First-principles data

Compound  Symmetry  Case  Method  Result  experiment
PtAs2  Pa-3  -  GGA-PBEsol  lowest zone-center optical phonon frequency (negative if imaginary) 101.1 cm-1; isotropic average of the lattice thermal conductivity tensor at 300 K 29.11 W/mK; average lattice thermal conductivity of the isotopically pure crystal at 300 K 29.27 W/mK  thermal conductivity 40 W/(m K) (300 K)
ZnTe  P63mc, no. 186  under 2 GPa pressure  Stillinger-Weber (force field)  lowest zone-center optical phonon frequency (negative if imaginary) 28.35 cm-1  -
Cu2BeGeTe4  I-42m, no. 121  -  r²SCAN  lowest zone-center optical phonon frequency (negative if imaginary) 63.28 cm-1  -
RhV  Cmmm, no. 65  +4.5% equibiaxial strain in (100)  HSE  lowest zone-center optical phonon frequency (negative if imaginary) 121.9 cm-1  -
2H-Ge  -  +2.4% equibiaxial strain in (11-20)  vdW-DF3-opt2  lowest zone-center optical phonon frequency (negative if imaginary) 38.03 cm-1  -
GaInLi2O4  I-4, no. 82  under 6 GPa pressure  PET-OMat-S+D3(BJ) (machine-learned potential)  lowest zone-center optical phonon frequency (negative if imaginary) 132.9 cm-1  -
SnPt5  P-62m, no. 189  -  GGA-PBEsol  lowest zone-center optical phonon frequency (negative if imaginary) 48.62 cm-1  -
Li2Ag4CaSr5  C2/m, no. 12  -  r²SCAN  lowest zone-center optical phonon frequency (negative if imaginary) 37.85 cm-1  -
TiIrNiZn  I-4m2  -  SevenNet-l3i5 (machine-learned potential)  lowest zone-center optical phonon frequency (negative if imaginary) 109.4 cm-1  -
Cd2Zn3Te5  I-4m2  +2.4% shear strain between [100] and [001]  bond-order (force field)  lowest zone-center optical phonon frequency (negative if imaginary) 44.16 cm-1  -
MgCd2Te3  Cmc21  on the lattice of MgHg2Te3  GGA-PBEsol  lowest zone-center optical phonon frequency (negative if imaginary) 29.62 cm-1  -
rock salt ScS  Fm-3m, no. 225  +2.4% [110] uniaxial strain  HSE  lowest zone-center optical phonon frequency (negative if imaginary) 317.2 cm-1  -
Li2O  P42/mnm  -  PET-MAD-S 1.6 (machine-learned potential)  lowest zone-center optical phonon frequency (negative if imaginary) 179.4 cm-1  -
Mo3Nb2Ta  Amm2, no. 38  -  GGA-PBEsol  lowest zone-center optical phonon frequency (negative if imaginary) 128.0 cm-1; electron-phonon coupling parameter 0.308; electronic mean free path at T = 300 K 12.91 nm  -
AlSc2GaN4  Pmmm, no. 47  -  r²SCAN  lowest zone-center optical phonon frequency (negative if imaginary) 34.98 cm-1  -
Ta7Ti  P4/mmm, no. 123  -  PET-OMat-S (machine-learned potential)  lowest zone-center optical phonon frequency (negative if imaginary) 66.29 cm-1  -
ZnLi2SiS2Te2  C2, no. 5  -  PET-OMat-S (machine-learned potential)  lowest zone-center optical phonon frequency (negative if imaginary) 63.81 cm-1  -
Ba4AsCl5  Immm  -  r²SCAN+D3(BJ)-ATM  lowest zone-center optical phonon frequency (negative if imaginary) 37.85 cm-1; mean high-frequency relative permittivity 3.560; long-wavelength index of refraction (isotropic average) 1.887  -
D022 TaPd3  I4/mmm  +2.4% uniaxial strain along [100]  HSE  lowest zone-center optical phonon frequency (negative if imaginary) 113.6 cm-1  -
Nb2CuCS2  P3m1  at 10 GPa  HSE  lowest zone-center optical phonon frequency (negative if imaginary) 97.76 cm-1  -
TaSbO5  P4/nmm, no. 129  -  MACE-MPA-0 (machine-learned potential)  lowest zone-center optical phonon frequency (negative if imaginary) -54.45 cm-1  -
Ge5SSe3Te  R3m, no. 160  +1% equibiaxial strain in (0001)  GGA-PBEsol  lowest zone-center optical phonon frequency (negative if imaginary) 29.53 cm-1  -
AuAgAl2  P4/mmm  -  GGA-PBEsol  lowest zone-center optical phonon frequency (negative if imaginary) 55.04 cm-1  -
Al2TeSe4  I4/m, no. 87  -  PBEsol+D3(BJ)  lowest zone-center optical phonon frequency (negative if imaginary) 96.54 cm-1; mean high-frequency relative permittivity 10.84; long-wavelength index of refraction (isotropic average) 3.292; Δn (n_e − n_o) -0.780  -
D022 InPd3  -  -  SOGGA  lowest zone-center optical phonon frequency (negative if imaginary) 143.1 cm-1  -
SrLu2S2H4  I4/mmm  -0.5% uniaxial strain along [100]  GGA-PBEsol  lowest zone-center optical phonon frequency (negative if imaginary) 71.35 cm-1  -
LuHAt2  P63/mmc  at 4 GPa  HSE06+D3  lowest zone-center optical phonon frequency (negative if imaginary) 19.27 cm-1  -
GaNi2Ti3  P4/mmm, no. 123  -  GGA-PBEsol  lowest zone-center optical phonon frequency (negative if imaginary) 93.09 cm-1  -
PtRh5  Cmmm, no. 65  -  GGA-PBEsol  lowest zone-center optical phonon frequency (negative if imaginary) 138.3 cm-1  -
IrMo  P4/mmm, no. 123  -  HSE  lowest zone-center optical phonon frequency (negative if imaginary) 141.4 cm-1  -
CuCo3  I4/mmm, no. 139  -  GGA-PBEsol  lowest zone-center optical phonon frequency (negative if imaginary) 178.3 cm-1  -
15R-SiC  R3m, no. 160  under 10 GPa pressure  r²SCAN  lowest zone-center optical phonon frequency (negative if imaginary) 171.2 cm-1; mean high-frequency relative permittivity 6.517; long-wavelength index of refraction (isotropic average) 2.553; Δn (n_e − n_o) 0.044  SiC (15-layer polytype, R3m): size of the birefringence 0.0474 (doped, at 584 nm, interference fringes in a prism); SiC (15R, R3m) at ambient pressure: electronic permittivity 6.52 (in the basal plane, 300 K), refractive index 2.6293 (at 671 nm, in the basal plane)